According to r2SCAN+U, VMnO₃-I has a density of 4.81 g/cc and an energy relative to the most stable decomposition products of 13 meV per atom. At the r2SCAN meta-GGA level, SrPd₂P₄ (strontium palladium phosphide) in I4/mmm shows a V/N of 19.5 Å3/atom. According to Boltzmann equation in r2SCAN, SrTeS₃ in P2₁2₁2₁ (temperature: 300) has a mean κ_lat at room temperature obtained by solving the phonon Boltzmann equation with r2SCAN force constants of 0.50 W/m-K. According to r2SCAN+rVV10, RbNaH₂ (rubidium sodium hydride) in P4/nmm has an enthalpy of formation of -0.27 eV/atom. According to r2SCAN meta-GGA, the Ni-Bi compound NiBi₂ in C2/m has a √⟨v_F²⟩ of 5.65 10⁵ m/s and an intermediate-to-minimum plasma frequency ratio of 1.2. At the r2SCAN+rVV10 level, PdPtSe4 in C2/m shows a magnetic moment per atom of 0.00 Bohr magnetons per atom. According to r2SCAN meta-GGA, ScWC2 in P63/m has an enthalpy of formation of -0.47 eV/atom. At the r2SCAN meta-GGA level, YLaB₄C₄ in P4/m shows a density of 4.84 g/cc, an energy relative to the most stable decomposition products of 19 meV per atom, a cohesive energy per atom of 6.82 eV/atom and a N(EF) of 0.18 per eV per atom. At the PBE0 level, K2NbO3(OH) in Pc shows an enthalpy of formation of -2.15 eV/atom. According to r2SCAN meta-GGA, Cu₃Ga₇S₁₂ (copper gallium sulfide) in P-4 has a me* of 0.25 m_0. According to DFT (PBEsol), iodine pentoxide in C2 has a calculated smallest direct gap of 2.63 eV. According to r2SCAN+rVV10, Sr₃SiI₂ in C2/m (NSP calculation) has a calculated bandgap energy of 0.63 eV. According to phonons alone in PBEsol, at 300 K, the Li-Au-Sn compound LiAuSn in P6₃/mmc has an electronic mean free path ℓ at room temperature of 8.6 nm. At the r2SCAN+rVV10 level, BaPtP (barium platinum phosphide) in P2₁3 shows a calculated bandgap energy of 0.00 eV. In the lab, BaPtP (P213) shows a band gap of 0 eV (a metal, no gap). At the r2SCAN meta-GGA level, YLi₂IO₆ in R-3 shows a static dielectric constant ε0 of 12.9. At the r2SCAN, at 0 K, by one route level, WO3 in R3c shows a spontaneous polarization of 69.3 μC cm⁻². According to r2SCAN, from the optical spectrum, YZn₂Ge₂ (yttrium zinc germanide) in I4/mmm has an intraband plasma frequency of 5.79 eV. At the r2SCAN meta-GGA level, Li₂MgSb (lithium magnesium antimonide) in Fm-3m shows a density of 3.44 g/cc, a cohesive energy per atom of 2.27 eV/atom and a N(EF) of 0.271 per eV per atom. According to r2SCAN meta-GGA, KSn₂As₂ (potassium tin arsenide) in R-3m has an enthalpy of formation of -0.35 eV/atom. At the r2SCAN meta-GGA level, Al₄Ge₄Si₃As₅ in P-4m2 shows a magnetic moment per atom of 0.00 Bohr magnetons per atom. According to r2SCAN meta-GGA, Ho3SbO3 in C2/m (remark: 4f moments left out) has a magnetic moment per atom of 0.00 Bohr magnetons per atom. According to r2SCAN+rVV10, Sr7Tl6Br2 in I4/mmm has a V/N of 32.1 Å3/atom. According to PBEsol, fully quasi-harmonic, Li2PrBr3 in R3m has a fully quasi-harmonic average linear thermal expansivity at room temperature using the PBEsol functional of 40.2 ppm/K. According to r2SCAN+rVV10, LaScSi (lanthanum scandium silicide) in I4/mmm has a density of 4.61 g/cc, an energy relative to the most stable decomposition products of -23 meV per atom, a cohesive energy per atom of 5.13 eV/atom and a N(EF) of 0.55 per eV per atom. According to PBEsol, quasi-harmonic to first order, TbMg3 in Fm-3m has an average linear thermal expansion coefficient at room temperature (PBEsol) of 18.4 ppm/K, a PBEsol Grüneisen parameter γ at room temperature of 1.39 and a PBEsol temperature derivative of pressure at constant volume at room temperature of 2.29 MPa/K. According to r2SCAN meta-GGA, CsCo₂Sb₂ (cesium cobalt antimonide) in I4/mmm (NSP calculation) has a density of 6.39 g/cc, a cohesive energy per atom of 3.14 eV/atom and a N(EF) of 0.363 per eV per atom. At the r2SCAN+rVV10 level, NaMgAs (sodium magnesium arsenide) in P4/nmm shows an enthalpy of formation of -0.78 eV/atom. According to r2SCAN+rVV10, SrNCl in C2/m has a V/N of 22.6 Å3/atom. At the r2SCAN+rVV10 level, Tl₂PbHfS₄ (thallium lead hafnium sulfide) in C2/c shows an enthalpy of formation of -1.06 eV/atom. At the r2SCAN with independent particles and HSE06's gap, at long wavelengths level, Ba3CaMoO7 in P21 shows a long-wavelength birefringence in the independent-particle approximation of 0.021 and a static refractive index in the independent-particle approximation of 2.07. At the r2SCAN meta-GGA level, Ba3WO5Cl2 in Imm2 shows a calculated smallest direct gap of 3.94 eV. At the r2SCAN+rVV10 level, the Sc-Zr-Tc compound ScZrTc in P4/mmm (remark: the magnetic order is undecided) shows a magnetic moment per atom of 0.00 Bohr magnetons per atom.